{"compound": "V2Ta2Mo3", "space_group": "C2/m", "method": "SCAN+rVV10", "remark": "doubtful: the cell isn't fully relaxed", "mean density of states in a window of roughly ±0.2 eV centred on E_F [states/eV per atom]": 0.718}
{"compound": "Sr2In6Cd", "space_group": "P-3m1", "method": "PBEsol+SOC", "mean density of states in a window of roughly ±0.2 eV centred on E_F [states/eV per atom]": 0.437}
{"compound": "Co2FeAl", "space_group": "Fm-3m", "method": "r2SCAN", "mean density of states in a window of roughly ±0.2 eV centred on E_F [states/eV per atom]": 0.381, "average Fermi velocity [10⁵ m/s]": 4.926, "DOS spin polarization near E_F [%]": -9.44, "max. atomic spin moment m_s [Bohr magnetons]": 3.058, "measured": "CoFe0.5Al0.5 (Pm-3m): ordered moment = 2.68 μB (film, 10 nm, for Fe, 300 K, XMCD sum rules)"}
{"compound": "La-Pd-In compound LaPdIn", "space_group": "P-6m2, No. 187", "method": "AM05", "mean density of states in a window of roughly ±0.2 eV centred on E_F [states/eV per atom]": 0.756, "average Fermi velocity [10⁵ m/s]": 4.327}
{"compound": "ordered SnSe0.5Te0.5", "space_group": "Pmn21, No. 31", "system": "lattice fixed to that of Ge2SeTe", "method": "vdW-DF3-opt1", "mean density of states in a window of roughly ±0.2 eV centred on E_F [states/eV per atom]": 0.088}
{"compound": "Ti3Si5Ge", "space_group": "C2, No. 5", "system": "under uniaxial strain of -2.25% in the [100] direction", "method": "LDA", "mean density of states in a window of roughly ±0.2 eV centred on E_F [states/eV per atom]": 0.422}
{"compound": "copper zinc arsenide (CuZnAs)", "space_group": "P63mc, No. 186", "system": "-4.5% biaxial strain in (11-20), no Poisson relaxation", "method": "HSE06", "mean density of states in a window of roughly ±0.2 eV centred on E_F [states/eV per atom]": 0.034}
{"compound": "ZrTi5AlAs2", "space_group": "Amm2", "method": "HSE06", "mean density of states in a window of roughly ±0.2 eV centred on E_F [states/eV per atom]": 0.264}
{"compound": "Mg-Ta-Os compound MgTaOs2", "space_group": "P4/mmm, No. 123", "method": "r2SCAN", "mean density of states in a window of roughly ±0.2 eV centred on E_F [states/eV per atom]": 0.642, "average Fermi velocity [10⁵ m/s]": 4.392}
{"compound": "magnesium zirconium nitride (MgZr2N)", "space_group": "C2/m, No. 12", "method": "MS0", "remark": "doubtful", "mean density of states in a window of roughly ±0.2 eV centred on E_F [states/eV per atom]": 0.647, "average Fermi velocity [10⁵ m/s]": 3.233}
{"compound": "L12 Ni3Si", "system": "sheared by +3.6% between the [110] and [001] axes", "method": "HSE06", "mean density of states in a window of roughly ±0.2 eV centred on E_F [states/eV per atom]": 0.333, "average Fermi velocity [10⁵ m/s]": 1.924, "strain energy E_s [meV per atom]": 5.907, "shearing stress [GPa]": 5.014}
{"compound": "BePbPSb", "space_group": "Cc, No. 9", "method": "HSE06", "mean density of states in a window of roughly ±0.2 eV centred on E_F [states/eV per atom]": 0.030, "VRH shear modulus G [GPa]": 38.16, "VRH Young's modulus [GPa]": 94.07, "ν_VRH": 0.233, "v_L (polycrystal) [km s⁻¹]": 4.181, "transverse acoustic velocity v_T in polycrystalline form [km s⁻¹]": 2.468}
{"compound": "Pt2GeSi", "space_group": "P4/nmm", "system": "on the lattice of Ni2GeSi", "method": "HSE06", "mean density of states in a window of roughly ±0.2 eV centred on E_F [states/eV per atom]": 0.082}
{"compound": "ytterbium palladium boride (YbPd3B)", "space_group": "Pm-3m, No. 221", "method": "LDA+U", "mean density of states in a window of roughly ±0.2 eV centred on E_F [states/eV per atom]": 3.326}
{"compound": "magnesium tin arsenide (MgSn2As2)", "space_group": "R-3m, No. 166", "method": "r²SCAN+D3(BJ)", "mean density of states in a window of roughly ±0.2 eV centred on E_F [states/eV per atom]": 0.240}
{"compound": "Ba-Pt-Cu-Sn compound Ba2Pt3CuSn4", "space_group": "P-4m2, No. 115", "system": "under uniaxial strain of +4.5% in the [001] direction, other dimensions fixed", "method": "r²SCAN-L", "mean density of states in a window of roughly ±0.2 eV centred on E_F [states/eV per atom]": 0.542}